DFT results

Compound  Symmetry  System  Method  Volume [Å³/atom]  expt.
TbO₄N  Aem2  -  r²SCAN+rVV10  12  -
Au₄Pd₇Dy  P4/mmm  -  r2SCAN meta-GGA  16  -
Cr₂Mo  Fd-3m  -  r2SCAN meta-GGA  13  -
Sn₂Pd₃Na  P6mm  -  r2SCAN meta-GGA  20  -
Au₂Ni₄Si₇  C2/m  -  r²SCAN+rVV10  14  -
Ag₂Pm₃  P4/mmm  -  r2SCAN meta-GGA  27  -
C14 Zn₂Ti  P6₃/mmc  -  r2SCAN meta-GGA  15  volume 15.19 Å³/atom (diffraction)
In₂IrCa  Cmcm  -  r2SCAN meta-GGA  22  -
Sr₃Ba₃Sb₂N₂  P6₃/mmc  -  r2SCAN meta-GGA  31  -
SnS₂  Fd-3m  -  r²SCANh  24  -
GaZnAgTe₃  Cm  -  r2SCAN meta-GGA  30  -
TaSr₂N₃  C2/c  -  r2SCAN meta-GGA  18  volume 17.68 Å³/atom (diffraction)
MoNi15Si24  P3m1  -  r2SCAN meta-GGA  13  -
Pd₅Gd  Cmmm  -  r2SCAN meta-GGA  17  -
Co₂ZrSi₂  I4/mmm  -  r2SCAN meta-GGA  13  -
Sc₈C₃OS₄  R-3m  -  r²SCAN+rVV10  15  -
LaBaO  P4/nmm  no spin  r2SCAN meta-GGA  40  -
As₂TeSe₂  P2₁/c  -  r²SCAN+rVV10  28  -
Nb3Te  Pm-3n  -  DFT-LDA  18  -
TiZr₂N  Immm  -  DFT (PBEsol)  16  -
MgAg₂SiSe₄  Pmn2₁  -  r²SCAN+rVV10  25  -
AlInGeS  I2₁2₁2₁  -  r2SCAN meta-GGA  25  -
Ti2V3C4  C2/m  -  DFT-LDA  10  -
La3Sb2S  P-3m1  -  r²SCAN+rVV10  31  -